Computed values

Bi2Te3-type In₂Te₃
functional: LDA
remark: doubtful: the result may owe much to the strain of another method's geometry
near-Fermi-level density of states (DOS, window half-width ≈ 0.2 eV): 0.338 states/eV per atom

tetragonal SrC₂, +2.4% biaxial strain in the (110) plane
functional: vdW-DF-cx
volume per atom: 19.6 Å3/atom
experiment: unstrained SrC2 (I4/mmm): volume = 19.09 Å³/atom (diffraction)

MgCsRbBrCl₃ (No. 107)
functional: HSE06
a: 5.087 Å
cell length c: 17.35 Å
crystallographic density Dx: 3.173 g/cc
average nearest-neighbor distance: 2.824 Å
shortest Mg nearest-neighbour distance: 2.470 Å
longest Mg bond length in the first coordination shell: 2.717 Å

Zr3CuPd2Al3 (P-62m)
functional: optB88-vdW
near-Fermi-level density of states (DOS, window half-width ≈ 0.2 eV): 0.550 states/eV per atom

AlNaCs₂Br₃F₃ (No. 42)
functional: MS0
remark: doubtful
hole effective mass mh* harmonically averaged over directions: 1.142 m0

GeHgSeTe (No. 187)
functional: r2SCAN+rVV10
near-Fermi-level density of states (DOS, window half-width ≈ 0.2 eV): 0.078 states/eV per atom

InScSe₂ (No. 194)
functional: r²SCAN
remark: without LO-TO splitting
highest phonon wavenumber at q = 0 (without LO–TO splitting): 294 1/cm

Ni₄PdCo (No. 216)
functional: MACE-MPA-0 (machine-learned potential)
bulk modulus K: 198 GPa

MoTa₅ (No. 123)
functional: PBEsol
remark: without LO-TO splitting
highest phonon wavenumber at q = 0 (without LO–TO splitting): 212 1/cm

Al₄ScAs₅ (No. 82)
functional: HSE06
volume per atom: 24.0 Å3/atom

K₂Cs₂OI₂ (No. 139)
functional: PBEsol
modulus of rigidity (Hill average): 5.11 GPa
polycrystalline Young's modulus (Hill): 13.53 GPa
stiffness matrix element C11: 27.42 GPa
stiffness matrix element C12: 11.59 GPa
stiffness matrix element C13: 4.52 GPa

L12 Rh₃Ta, -2.4% uniaxial strain along [001]
functional: PET-OMAD-S (machine-learned potential)
remark: without LO-TO splitting
highest phonon wavenumber at q = 0 (without LO–TO splitting): 232 1/cm

Nb2Ti2CN3 (P2/m)
functional: PBEsol
remark: without LO-TO splitting
highest phonon wavenumber at q = 0 (without LO–TO splitting): 753 1/cm

η-AuSn4 (Ccce), +0.8% biaxial strain in the (010) plane
functional: r2SCAN-L
near-Fermi-level density of states (DOS, window half-width ≈ 0.2 eV): 0.444 states/eV per atom

AuAgTa₂Zr₂ (No. 99)
functional: EAM (force field)
remark: doubtful: it relaxed to a cell whose proportions differ from the given one's by over 8%
volume per atom: 19.7 Å3/atom

ScHfB₄ (No. 191), 2 + 2 superlattice
functional: r²SCAN
basal-plane resistivity due to electron-phonon scattering at 300 K: 10.01 uOhm cm
phonon resistivity ρph parallel to c at T = 300 K: 17.64 uOhm cm
average distance an electron travels between collisions at 300 K: 16.30 nm

PdRuAs (No. 216)
functional: SOGGA
volume per atom: 15.4 Å3/atom

Al5C3N (P63mc)
functional: r²SCAN
softest optical mode frequency at q = 0 (negative if unstable): 84.73 1/cm
average electronic part of the relative permittivity: 6.477
static refractive index n(0) averaged over directions: 2.545

BiSbSTeSe (No. 8), -1% biaxial strain in the (100) plane
functional: B1WC
theoretical minimum vertical band gap: 0.740 eV

AlInSc₃N₅ (No. 44)
functional: PBE0
theoretical minimum vertical band gap: 3.005 eV

RhIr₃Cr₄ (No. 139)
functional: PET-OMat-S (machine-learned potential)
modulus of rigidity (Hill average): 151.7 GPa
polycrystalline Young's modulus (Hill): 376.5 GPa
highest phonon frequency at q = 0 for the cell used in the calculation: 237.8 1/cm
Voigt-Reuss-Hill Poisson ratio ν_VRH: 0.241
isotropic aggregate VP: 5.613 km s⁻¹
transverse wave speed cT in a polycrystalline solid: 3.280 km s⁻¹

LaSi₅ (No. 71)
functional: HSE06
volume per atom: 18.5 Å3/atom

GaCuTi₄C₂ (No. 187)
functional: SevenNet-0 (machine-learned potential)
volume per atom: 13.4 Å3/atom

Ga₂CuAuTe₃Se (No. 8)
functional: PET-MAD-S 1.6+D3(BJ) (machine-learned potential)
transverse wave speed cT in a polycrystalline solid: 1.764 km s⁻¹
ΘD (elastic): 197.1 K

Ag₃Cu₂NaCl₆ (No. 5)
functional: B3PW91
remark: doubtful: it includes the strain energy of another functional's geometry
formation energy referenced to the P4̄m2 phases of CuAgCl₂ and NaAgCl₂: -1.77 meV/atom

Al₄N₃P (No. 25)
functional: PBEsol
remark: without LO-TO splitting
highest phonon wavenumber at q = 0 (without LO–TO splitting): 674 1/cm

In2O3 (C2/m)
functional: r²SCAN
remark: without LO-TO splitting
highest phonon wavenumber at q = 0 (without LO–TO splitting): 643 1/cm
experiment: In2O3 (Ia-3): highest zone-centre phonon = 636 cm⁻¹ (at 10 K, by Raman spectroscopy, on a single crystal)

TiPbF₆ (No. 225)
functional: LDA
average electronic part of the relative permittivity: 2.513
static refractive index n(0) averaged over directions: 1.585
signed birefringence (nε − nω): 0.000

half-Heusler PtTiGe (No. 216), -1.5% biaxial strain in the (110) plane
functional: PBEsol
softest optical mode frequency at q = 0 (negative if unstable): 199.7 1/cm
average electronic part of the relative permittivity: 19.00
static refractive index n(0) averaged over directions: 4.358

Ge₂SSeTe₂ (No. 156)
functional: LDA
ΔHf: -0.07 eV/atom

Cd4SnS5 (I4/mmm)
functional: PBEsol
near-Fermi-level density of states (DOS, window half-width ≈ 0.2 eV): 0.128 states/eV per atom

Ba₂SeH₂ (No. 164)
functional: r²SCAN
low-frequency dielectric constant: 10.1